Computed values

orthorhombic OsAlP (Aea2); r2SCAN+rVV10; E_form -0.5 eV/atom
tetragonal WMo2O6 (P4_2/mnm); r2SCAN+U; E_form -2.1 eV/atom
TiReC2 (P63/mmc); DFT (r2SCAN); E_form -0.3 eV/atom
tetragonal Na4TeO5 (I4); DFT (r2SCAN); E_form -1.7 eV/atom
trigonal PoTe2 (P-3m1); r2SCAN+rVV10; E_form 0.0 eV/atom
perovskite calcium titanium trioxide (Pnma); DFT (r2SCAN); E_form -3.4 eV/atom; vs lab value: formation enthalpy = -1661 kJ/mol (298 K, Kubaschewski's thermochemical tables)
trigonal K3Lu(AsO4)2 (P-3m1); r2SCAN+rVV10; E_form -2.3 eV/atom
D03 triiron silicide; DFT (r2SCAN); E_form -0.2 eV/atom; vs lab value: formation enthalpy = -93.8 kJ/mol (298 K)